Computed values

Crystal; Symmetry; Case; Theory; Remark; Computed least direct gap [eV]; expt.
PtSe2; P-3m1; on the r2SCAN structure; r²SCANh; -; 1.29; -
O21 Pb4 Se6 V2; Fdd2, no. 43; single point on the HSE06 geometry; DD-RSH-CAM with spin-orbit coupling; -; 5.22; -
α-Cd3P2; P42/nmc, no. 137; -; B3LYP; -; 0.79; band gap 0.55 eV (tetragonal, low (cryogenic) temperature)
Cs1 Lu7 Se11; Cmce, no. 64; -; rVV10; -; 1.53; -
zircon-type TmPO4; -; -; vdW-DF3-opt2; 4f levels left out; 6.04; -
CsSmCdSe3; Cmcm; on the r2SCAN+rVV10 structure; hybrid DFT (HSE06); 4f levels left out; 3.04; band gap 2.47 eV (single crystal, (010) face)
Fe1 Nd1 O3; Pnma, no. 62; -; B3LYP; 4f levels left out; 3.53; optical gap 2.06 eV (orthorhombic)
Pb2Nb2O3(SeO3)4; C2/c; -; revPBE+D3; D3 may have made this false; 2.84; -
Cr5 Se8 Tl1; C2/m, no. 12; -; r²SCAN0; -; 1.88; -
La1 O3 Rh1; Pnma, no. 62; -; r²SCANh; -; 1.73; band gap 1.6 eV
red bronze KMo3O9; C2/m; -; BLYP; it relaxed far from the starting structure; 0.65; -
Li2 Mo1 O6 Te1; P21/c, no. 14; structure from r2SCAN relaxation; G0W0 from r²SCAN; -; 5.28; -
trirutile CoTa2O6; -; -; B3LYP; -; 4.22; band gap 3.22 eV (trirutile, powder, UV-Vis diffuse reflectance)
alpha-MgH2; P42/mnm, no. 136; -; rVV10; -; 4.69; -
CdI2-type GeI2; P-3m1; on the r2SCAN+rVV10 structure; B3LYP; it relaxed far from the starting structure; 3.09; band gap 2.59 eV (optical measurement)
Bi4 Ge1 Te7; P-3m1, no. 164; -; r²SCANh; -; 1.37; band gap 0.21 eV (powder, temperature dependence of resistivity in the intrinsic region)
Bi2 Ge3 O9; P63/m, no. 176; -; hybrid DFT (HSE06); -; 4.68; -
layered perovskite La2Ti2O7; P21, no. 4; structure from r2SCAN relaxation; hybrid DFT (HSE06); -; 4.50; optical gap 4.0 eV
argyrodite (Ag8GeS6); -; -; RPBE; it relaxed far from the starting structure; 0.74; band gap 1.39 eV (single crystal, photocurrent quantum yield spectra)
Ba1 O5 Tm2 Zn1; Pnma, no. 62; -; r²SCANh; 4f levels left out; 4.55; -
double perovskite Sr2CaWO6; P21/c, no. 14; structure from r2SCAN relaxation; PBE0; -; 5.46; band gap 3.51 eV (double perovskite, powder, optical gap quoted from earlier work)
tetragonal CsAuCl3 perovskite; I4/mmm; on the r2SCAN+rVV10 structure; CAM-B3LYP; -; 3.30; -
S3 Ta1 Tl1; Pnma, no. 62; structure from r2SCAN relaxation; DD-RSH-CAM with spin-orbit coupling; -; 1.18; optical gap 0.78 eV (at an unstated temperature)
Ba2SmInSe5; Cmc21; on the r2SCAN+rVV10 structure; G0W0 from r²SCAN; 4f levels left out; 2.43; -
spinel CdFe2O4; -; -; B3LYP; -; 3.38; CdFe2O4 (alloy, Fd-3m): smallest direct gap 2.1 eV (film, 130 nm, optical absorption)
α-Cr2O3; -; structure optimized with r2SCAN+U; PBE0; -; 5.36; Cr2O3 (corundum, R-3c): smallest direct gap 3.2 eV (film, 300 K, UV-Vis-IR absorption)
Bi1 O9 Sm1 W2; Pnma, no. 62; -; r²SCAN0; 4f levels left out; 5.62; -
orthorhombic BaBr2; Pnma, no. 62; based on the r²SCAN-rVV10 crystal structure; LC-ωPBE; -; 10.42; -
Fe1 Mo2 O8 Rb1; P-3m1, no. 164; -; PBE+U; -; 2.30; -
powellite (CaMoO4); -; -; r²SCAN0; -; 6.15; band gap 4.76 eV (single crystal, optical absorption edge)
Nb2 S11 Tl4; P-1, no. 2; -; LAK; -; 1.61; -
tetragonal LaOCl; -; -; r²SCAN+D3; -; 4.53; -